Computed values

Pb3SnS3Se (R3m, rhombohedral)
functional: DFT-r2SCAN
lattice constant a: 4.232 angstrom
cell length c: 41.48 angstrom
mass density: 7.090 g/cc
average distance from each atom to its closest neighbor: 2.967 angstrom

ThSnTe3 (P21/m, monoclinic)
functional: DFT-PBEsol
remark: without LO-TO splitting
top zone-centre optical mode: 147 cm⁻¹

CoPd4 (I4/m, tetragonal), moments aligned ferromagnetically
functional: DFT-PBEsol
mean atomic volume: 14 Å3/atom

HgAsP (R3m)
functional: HISS+SOC
remark: doubtful: it relaxed to a cell whose proportions differ from the given one's by over 8%
mean atomic volume: 26 Å3/atom

CsKSF6 (P312), on the lattice of CsKSeF6
functional: DD-RSH-CAM
calculated lowest direct band-gap energy E_dir: 8.452 eV
median photon energy of the optical transitions: 14.90 eV

Lu3Co2Zn (P4/mmm, tetragonal)
functional: DFT-r2SCAN
DOS near E_F (about ±0.2 eV): 0.552 states/eV per atom
electron spin polarization in an energy window around E_F: 14.88 %
arithmetic mean of the Voigt and Reuss shear moduli: 50.65 GPa
E_VRH: 125.9 GPa
elastic stiffness c11: 154.7 GPa
elastic stiffness c12: 43.43 GPa

Ag2ZnSnS3Te (Cm, monoclinic), Cm chemical order, 67% hetero-pairs
functional: DFT-r2SCAN
mass density: 5.190 g/cc
average distance from each atom to its closest neighbor: 2.456 angstrom
lattice constant a: 20.55 angstrom
b-axis lattice constant: 7.870 angstrom
cell length c: 7.415 angstrom
conventional unit-cell parameter β: 93.61 degrees

Ti4GaSn (P-6m2, hexagonal)
functional: DFT (LDA)
mean atomic volume: 16 Å3/atom

β-TeO2, ε_biax = -4.5% in the (001) plane, all other strains zero
functional: r²SCAN+D3(BJ)
calculated band gap E_g: 2.3 eV
lab value: unstrained TeO2 (Pbca): optical gap = 3.7 eV (optical absorption)

C2H8FN4O4P (Cc, monoclinic), -1.5% uniaxial deformation along [001]
functional: PBEsol+D3
calculated lowest direct band-gap energy E_dir: 5.043 eV

TaV2Nb2Si10 (I4/mmm, tetragonal)
functional: DFT-r2SCAN
mass density: 6.012 g/cc
average distance from each atom to its closest neighbor: 2.572 angstrom
lattice constant a: 3.211 angstrom
cell length c: 40.15 angstrom
average of the 10 shortest interatomic distances from the Nb site: 2.690 angstrom

β-Nb2C (P-31m, trigonal), +1.12% shear, axes [11-20] and [1-100]
functional: DFT-r2SCAN
average distance from each atom to its closest neighbor: 2.182 angstrom
smallest first-neighbour distance of niobium: 2.178 angstrom
longest Nb–X distance (X = first-shell neighbor): 2.217 angstrom

ordered Ga0.2Al0.8N (I4/m, tetragonal), -1.5% uniaxial deformation along [100]
functional: DFT-r2SCAN
mean atomic volume: 8 Å3/atom

Ag5Al2 (I4/mmm), at 2.5 GPa
functional: HSE03
mean atomic volume: 16 Å3/atom

In2CuMnS4 (Fmm2, orthorhombic)
functional: OFR2
total magnetic moment per atom: 0.5 μ_B/atom

Au3GaSbBi (P21/m, monoclinic)
functional: MACE-MPA-0 (machine-learned potential)
heat of formation: -0.1 eV per atom

HfZn7 (Fm-3m)
functional: PET-OMAD-S (machine-learned potential)
frequency of the lowest Γ-point optical mode (negative values denote imaginary frequencies): 29.07 cm⁻¹

CaO, under biaxial strain of -1.2% in the (110) plane
functional: DFT-r2SCAN
hole eff. mass (directional harmonic avg.): 0.905 m0
strain energy per atom: 3.192 meV/atom
half-trace of the in-plane stress tensor (compression negative): -3.144 GPa

MgCdRh8Zn4Sn2 (I4/mmm)
functional: DFT-PBEsol
DOS near E_F (about ±0.4 eV): 0.365 states/eV per atom
arithmetic mean of the Voigt and Reuss shear moduli: 77.73 GPa
E_VRH: 204.1 GPa
elastic stiffness c11: 254.3 GPa
elastic stiffness c12: 150.3 GPa
elastic stiffness c13: 143.8 GPa

SnZnSi2O6 (R3), on the lattice of SnZnGe2O6
functional: rev-vdW-DF2
calculated band gap E_g: 2.7 eV

FeRhAl2 (P4/mmm, tetragonal), cell parameters taken from FeCoAl2
functional: DFT-PBEsol
average distance from each atom to its closest neighbor: 2.428 angstrom
average of the 8 shortest interatomic distances from the Rh site: 2.509 angstrom

Fe3Co3Ni4 (P3m1, trigonal)
functional: EAM (force field)
frequency of the lowest Γ-point optical mode (negative values denote imaginary frequencies): 33.25 cm⁻¹

TaSSe, sheet, +3% uniaxial strain along a shortest lattice vector, other dimensions held
functional: DFT-PBEsol
remark: without LO-TO splitting
top zone-centre optical mode: 355 cm⁻¹

Ni5CuGe2 (R-3m)
functional: DFT-PBEsol
mean atomic volume: 11 Å3/atom